First-principles data

| formula | space group | case | functional | remark | result | experiment |
|---|---|---|---|---|---|---|
| Ge<sub>3</sub>Si<sub>3</sub>N<sub>8</sub> | R-3m | - | PBE | - | average electron effective mass 0.36 mₑ | - |
| rock-salt ZrN | Fm-3m | - | LDA | - | DOS within ~0.2 eV of E<sub>F</sub> 0.321 states/eV per atom; avg. Fermi velocity v<sub>F</sub> 10.51 10⁵ m/s | - |
| NiPt | P3m1 | +1.6% equibiaxial strain in (11-20), other strain components zero | PET-OMat-S (machine-learned potential) | - | E<sub>strain</sub> 10.03 meV atom⁻¹; mean in-plane normal stress in the tension-positive convention 7.129 GPa | - |
| ZnGeN<sub>2</sub> | R3m | uniaxial strain ε = +2% along [0001] | PBEsol | without LO-TO splitting | top zone-centre optical mode 753 1/cm | unstrained ZnGeN2 (Pna21): highest zone-centre phonon 785.9 cm⁻¹ (single crystal, polarized micro-Raman) |
| NiPS<sub>3</sub> | C2/m | biaxially strained by -0.5% in the (001) plane | r2SCAN+rVV10 | - | hole effective mass (harmonic mean over directions) 0.996 mₑ; largest local spin magnetic moment μ<sub>spin</sub> 1.350 μB; E<sub>strain</sub> 0.615 meV atom⁻¹; mean in-plane normal stress in the tension-positive convention -0.963 GPa | unstrained NiPS3 (monoclinic layered honeycomb, C2/m): ordered moment 1.05 μB (for Ni, quoted from earlier experiment) |
| NiAl | C2/m | biaxially strained by -1% in the (010) plane | PBEsol | - | DOS within ~0.2 eV of E<sub>F</sub> 0.506 states/eV per atom; E<sub>strain</sub> 2.040 meV atom⁻¹; mean in-plane normal stress in the tension-positive convention -2.621 GPa | - |
| Fe2CoNi | Cmmm | - | EAM (force field) | without LO-TO splitting | top zone-centre optical mode 297 1/cm | - |
| elpasolite Rb<sub>2</sub>NaYF<sub>6</sub> | - | - | revPBE | - | atomic volume 19.4 Å3/atom | volume 17.59 Å³/atom (diffraction) |
| WCrO<sub>6</sub> | Cmmm | - | PET-OMAD-S (machine-learned potential) | without LO-TO splitting | top zone-centre optical mode 993 1/cm | - |
| AuCuSn2 | Imm2 | +1% biaxial strain in the (010) plane | SevenNet-0 (machine-learned potential) | - | E<sub>strain</sub> 1.161 meV atom⁻¹; mean in-plane normal stress in the tension-positive convention 0.862 GPa | - |
| SnGe<sub>5</sub>N<sub>8</sub> | R-3m | biaxially strained by -2.4% in the (11-20) plane | PBEsol | - | E<sub>strain</sub> 20.24 meV atom⁻¹; mean in-plane normal stress in the tension-positive convention -12.99 GPa | - |
| KNaH<sub>4</sub>N<sub>2</sub> | Pm | pressurized to 1.5 GPa | PW91 | - | hole effective mass (harmonic mean over directions) 1.137 mₑ | - |
| HgPbSe<sub>2</sub> | P4/mmm | - | PBEsol | - | DOS within ~0.2 eV of E<sub>F</sub> 0.269 states/eV per atom; avg. Fermi velocity v<sub>F</sub> 6.717 10⁵ m/s; shear modulus (VRH average) 21.67 GPa; polycrystalline Young's modulus (Hill) 57.89 GPa; stiffness matrix element C11 86.27 GPa; stiffness matrix element C12 56.82 GPa | - |
| La<sub>11</sub>Ni<sub>4</sub>In<sub>9</sub> | Cmmm | sheared by +1.12% between the [001] and [010] axes | r2SCAN+SOC | - | DOS within ~0.4 eV of E<sub>F</sub> 0.641 states/eV per atom | - |
| 1T-HfSe2 | P-3m1 | +1% biaxial strain in the (0001) plane | PBE+D3(BJ) | - | lattice strain Δd/d<sub>0</sub> of the (0001) planes -0.400 % | - |
| La<sub>4</sub>CuAlO<sub>8</sub> | C2/m | biaxially strained by -2.4% in the (010) plane | MACE-MPA-0 (machine-learned potential) | - | E<sub>strain</sub> 11.19 meV atom⁻¹; mean in-plane normal stress in the tension-positive convention -5.491 GPa | - |
| LaYAl<sub>2</sub>O<sub>6</sub> | I-42m | - | SevenNet-0+D3(BJ) (machine-learned potential) | - | E<sub>f</sub> -3.43 eV per atom | - |
| HfRuTiN3 | Imm2 | - | PBEsol | - | mass per unit volume 9.605 g/cm³; average distance from each atom to its closest neighbor 2.071 Å; unit-cell parameter a 3.125 Å; lattice parameter b 4.142 Å; length of lattice vector c 9.870 Å; average of the 6 shortest interatomic distances from the Ru site 2.320 Å | - |
| MoCrC<sub>2</sub> | P6<sub>3</sub>/mmc | biaxially strained by -2% in the (0001) plane | PET-OMat-S (machine-learned potential) | - | E<sub>strain</sub> 15.15 meV atom⁻¹; mean in-plane normal stress in the tension-positive convention -13.00 GPa | - |
| MoSSe | - | ultrathin sheet, +3.6% uniaxial strain along the shortest lattice vector | GFN1-xTB (tight binding) | - | lowest optical-branch frequency at the BZ center (negative for an imaginary mode) 166.8 1/cm | - |
| Pb<sub>3</sub>HfSnO<sub>7</sub> | I4mm | - | PBE | doubtful: it includes the strain energy of another functional's geometry | E<sub>f</sub> -1.75 eV per atom | - |
| Co<sub>2</sub>Pt<sub>3</sub>Al<sub>5</sub> | Cmmm | - | PBE | - | DOS within ~0.2 eV of E<sub>F</sub> 0.421 states/eV per atom; spin polarisation near the Fermi level -8.05 %; largest local spin magnetic moment μ<sub>spin</sub> 0.806 μB | - |
| Rb2TaNbS6 | Fm-3m | on the lattice of K2TaNbS6 | PET-MAD-S 1.6+D3(BJ) (machine-learned potential) | - | lowest optical-branch frequency at the BZ center (negative for an imaginary mode) -77.18 1/cm | - |
| V<sub>2</sub>O<sub>5</sub> | Cm | - | r²SCAN | - | mass per unit volume 3.572 g/cm³; average distance from each atom to its closest neighbor 1.729 Å; unit-cell parameter a 12.26 Å; lattice parameter b 6.958 Å; length of lattice vector c 6.572 Å; conventional-cell β 115.2 ° | V2O5 (Pmmn): density 3.32 g/cm³ (293 K) |
| Mg2ZnO3 | P-3m1 | -1% uniaxial strain along [0001] | r²SCAN | - | lowest optical-branch frequency at the BZ center (negative for an imaginary mode) 146.6 1/cm; average electronic part of the relative permittivity 3.450; direction-averaged n(0) 1.857; optical anisotropy Δn (n<sub>e</sub> − n<sub>o</sub>) -0.024 | - |
| ZnGe4S5 | I4/mmm | - | WC | - | atomic volume 19.0 Å3/atom | - |
| MgSiPAs | R3m | biaxially strained by +3% in the (0001) plane | PET-MAD-S 1.6 (machine-learned potential) | - | E<sub>strain</sub> 13.22 meV atom⁻¹; mean in-plane normal stress in the tension-positive convention 3.005 GPa | - |
| HfCrAs<sub>4</sub> | Cm | - | PBEsol | - | average of the 11 shortest interatomic distances from the Cr site 2.735 Å | - |
| Cu3Au-type La<sub>3</sub>In | - | biaxially strained by -1% in the (110) plane | MACE-MPA-0 (machine-learned potential) | - | lowest optical-branch frequency at the BZ center (negative for an imaginary mode) 39.61 1/cm | - |
| SiGe | P3m1 | pressurized to 4 GPa | HSE06 | - | computed band-gap energy 0.88 eV | Si0.5Ge0.5 (alloy, amorphous): optical gap 1.43 eV (film, hydrogenated a-Si,Ge:H, about 50 at.% Ge, magnetron sputtered, Tauc plot) |
| Ta<sub>2</sub>Ru<sub>2</sub>NiCo<sub>3</sub> | C2/m | - | PBEsol | - | average of the 12 shortest interatomic distances from the Ni site 2.615 Å | - |
| MgLiSn | F-43m | uniaxial strain ε = +2% along [111] | SCAN | - | atomic volume 21.8 Å3/atom | - |